First-principles data

crystal  symmetry  functional  result  measured
Ca2RhO5  Pnma, no. 62  r²SCAN  largest atomic moment 1.14 μB; magnetisation 0.00 T; lead of parallel spins over the best other order -17.3 meV per magnetic atom  -
CaV6Tc4O24  R-3, no. 148  HSE06  largest atomic moment 1.64 μB; magnetisation 0.00 T; lead of parallel spins over the best other order -46 meV per magnetic atom  -
Mn3SiB  P-6m2, no. 187  r²SCAN  largest atomic moment 2.74 μB; magnetisation 0.00 T; size of the spin polarisation at Fermi level 0.00 %; lead of parallel spins over the best other order -170 meV per magnetic atom  -
Co3B  Cmcm  r²SCAN  largest atomic moment 1.65 μB; magnetisation 1.36 T; size of the spin polarisation at Fermi level 60 %; lead of parallel spins over the best other order 58 meV per magnetic atom  Co3B (Fe3C type, Pnma): saturation moment per atom 0.833 μB; Co3B (Pnma): ordered moment 1.116 μB (for Co, saturation magnetization)